Calculated properties

[r2SCAN] Fe3Au5CoNi in Pm: magnetic moment = 1.2 μB per atom
[r2SCAN+SOC] Ca2FeMoO6 in No. 225: magnetic moment = 0.4 μB per atom [lab value: Ca2FeMoO6 (P21/c): net moment = 0.36 μB/atom (give or take 0.1, with Fe on 4% of the Mo sites, at 5 K, by SQUID magnetometry, on a polycrystal)]
[PBEsol] Ni4Pt4Cu in I4/mmm: magnetic moment = 0.4 μB per atom
[PBEsol] tetragonal perovskite SRO in No. 140, at a pressure of 1.5 GPa: magnetic moment = 0.3 μB per atom [lab value: SrRuO3 (orthorhombic) at ambient pressure: saturation moment per atom = 0.28 μB (low temperature)]
[r2SCAN+rVV10] Co4FeGa2Mn in No. 166, R-3m atomic arrangement with 100% mixed pairs: magnetic moment = 1.2 μB per atom
[LDA] CuO6Si2Zn in No. 156: magnetic moment = 0.1 μB per atom
[PBEsol] SrMoFeP2 in I-4m2, spins parallel: magnetic moment = 0.4 μB per atom
[r2SCAN] L10 iron palladium in No. 123, ↑↑↓ spin order: magnetic moment = 0.6 μB per atom [lab value: Fe0.5Pd0.5 (alloy, Fm-3m): saturation moment per atom = 1.586 μB]
[LDA] Ca2FeO6Pb in No. 87, using the Sr2FePbO6 cell parameters: magnetic moment = 0.3 μB per atom
[WC] Fe5MnPdPt in No. 38: magnetic moment = 2.2 μB per atom
[r2SCAN] cobalt antimonate in No. 162: magnetic moment = 0.3 μB per atom
[WC] Ni3AuC in Pm-3m, on the lattice of Ni3AuO: magnetic moment = 0.0 μB per atom
[r2SCAN] NiO4V in No. 13, uniaxial strain ∥ [010]: -0.75%: magnetic moment = 0.2 μB per atom
[PBEsol] CrCu2Se4Si in No. 121: magnetic moment = 0.5 μB per atom
[PBEsol] Br6K2U in No. 225: magnetic moment = 0.2 μB per atom
[AM05] FePt2Zn in No. 47, ↑↑↓ spin order: magnetic moment = 0.3 μB per atom